Calculations on tetragonal In3Co [#136] (+1.5% isotropic strain within the (001) plane) with DFT (PBEsol) yield an a of 6.871 Å, a c-axis length of 6.903 Å, a density of 8.222 g cm⁻³, a mean distance to the closest neighbouring atom of 2.599 Å, a shortest Co nearest-neighbour distance of 2.595 Å and a maximum first-shell bond length around cobalt of 2.938 Å. Measurements on unstrained In3Co (P42/mnm) find a = 6.828, c = 7.091 Å (single crystal, single-crystal XRD).
Calculations on wurtzite InN [P63mc] (+1.2% biaxial strain in the (0001) plane) with GFN1-xTB (tight binding) yield a strain energy E_s of 2.065 meV/atom and an average in-plane normal stress (+ tensile, − compressive) of 1.551 GPa.
Calculations on cubic VZr3C4 [#221] (+1% isotropic strain within the (110) plane) with DFT (r2SCAN) yield a DOS near E_F (about ±0.2 eV) of 0.329 states/eV per atom, a strain energy E_s of 3.919 meV/atom and an average in-plane normal stress (+ tensile, − compressive) of 5.128 GPa.
With DFT (PBEsol), we obtain for cubic ReMg4N4 [#215] (+1.5% isotropic strain within the (001) plane) a net magnetization of 0.21 Bohr magnetons per atom.
With MACE-MPA-0 (machine-learned potential), we obtain for Al2NP [P-4m2] an elastic modulus C44 of 79.84 GPa, a Poisson's ratio (Voigt–Reuss–Hill average) of 0.318, a Vickers hardness H_V from an empirical formula of 7.933 GPa, a v_L (polycrystal) of 8.406 km s⁻¹, a polycrystalline shear wave velocity of 4.346 km s⁻¹ and a Θ_D (elastic) of 590.4 K.
With MACE-MPA-0 (machine-learned potential), we obtain for Zn2SiGeSb4 [Pc] a G_H of 18.33 GPa, an E_Hill of 48.87 GPa, a Poisson's ratio (Voigt–Reuss–Hill average) of 0.333, a v_L (polycrystal) of 3.766 km s⁻¹, a polycrystalline shear wave velocity of 1.883 km s⁻¹ and a Θ_D (elastic) of 205.1 K.
With MACE-MPA-0 (machine-learned potential), we obtain for tetragonal Cu2AlTi [#99] (remark: without LO-TO splitting) a top zone-centre optical mode of 293 cm⁻¹.
Calculations on monoclinic ordered Mg0.375Zn0.625O [#6] (Pm chemical order, 54% hetero-pairs) with rigid-ion Morse (force field) yield an energy measured from that of the Pm ordering with an unlike-pair fraction of 42% of -0.270 meV/atom.